First-principles data

| crystal | space group | case | experiment | theory | result |
|---|---|---|---|---|---|
| KBaBi | P-62m | - | - | HSE06 | total magnetic moment per atom 0.00 μB/atom |
| beta-plumbous oxide | Pbcm | - | band gap = 2.7 eV (at an unstated temperature) | HSE06 | computed electronic band gap 2.96 eV |
| Fe3CrO6 | R-3 | transition: Curie | - | r2SCAN+U fit to orders | Curie–Weiss temperature Θ$_{CW}$ from exchange parameters fitted to magnetic orderings -845 K; spin-wave bandwidth (total-energy mapping method) 108 meV; spin-wave stiffness D from energy mapping 1515 meV Å² |
| Cr3Co3SiAs2 | P-62m | - | - | PBE | volume 12.6 Å^3/atom |
| Y$_2$Te$_2$S | R$\bar{3}$m | - | - | r2SCAN+rVV10 | volume 30.4 Å^3/atom |
| Li$_4$SiO$_4$ (tetralithium silicate) | Cm | - | - | the RPA on the volume (on PBEsol's orbitals) | volume in the random-phase approximation 9.18 Å^3/atom |
| Tl2OF2 | Pnma | - | - | r2SCAN | volume 17.0 Å^3/atom |
| Cs$_3$CoBr$_5$ | I4/mcm | double counting: following, kelvin: 600 | - | PBEsol+DMFT at 600 K, paramagnetic | paramagnetic bandgap E$_g$ calculated with DMFT 3.4 eV; largest dynamically screened local magnetic moment along a single axis in the paramagnetic phase (DMFT) 2.9 Bohr magnetons; maximum DMFT instantaneous local moment √⟨m_z²⟩ 2.89 Bohr magnetons |
| Ta$_3$S$_4$ | P$\bar{3}$m1 | - | - | r2SCAN+rVV10 | crystallographic density D$_x$ 9.41 g/cm3; cohesive energy 6.46 eV per atom; density of states at the Fermi level 0.26 per eV per atom |
| MnO(OH) (manganese(III) oxide hydroxide) | P1 | - | - | r2SCAN+U | computed minimum vertical gap between the valence and conduction bands 1.03 eV |
| ordered Hg$_{0.8}$Cd$_{0.2}$O | Imm2 | - | - | the Wannier-Mott model (on r2SCAN's masses and permittivity) | Wannier-Mott exciton binding energy 0.224 eV; exciton radius in the hydrogenic Wannier-Mott model 5.6 Å |
| EuIrGe3 | I4mm | - | - | r2SCAN | volume 19.7 Å^3/atom |